Computed values

Al₂GaScN₄ (Cmmm, orthorhombic), (100) biaxial strain, ε_∥ = +2%, ε_⊥ = 0 by HSE06 hybrid DFT -> calculated E_g (direct) 3.580 eV
GaRh₃ (Pm-3m, cubic) by DFT-LDA -> formation enthalpy -0.26 eV/atom
LiC2HO2 (P-1), +1.5% uniaxial strain along [100] by DFT (PBEsol) -> average volume per atom 9.8 Å³/atom; vs experiment: unstrained LiC2HO2 (P-1): volume 9.79 Å³/atom (120 K, diffraction)
Mg3Zn3SiO8 (C2/m) by SevenNet-l3i5 (machine-learned potential) -> bulk modulus K 145 GPa
ScAgS2 (P-3m1), on the lattice of ScAgSe2 by PBE0 -> calculated electronic band gap 3.12 eV
Ag2HgGeS4 (I-42m), -3% biaxial strain in the (001) plane by DFT (PBEsol) -> average volume per atom 22.0 Å³/atom
BiIn₂SbS₂ (Cm, monoclinic), -3% [010] uniaxial strain by DD-r2SCANH -> calculated electronic band gap 1.58 eV
HfSi₂Ge₃N₈ (C2/m, monoclinic) by DFT (PBEsol) -> conduction-band effective mass 0.27 m_e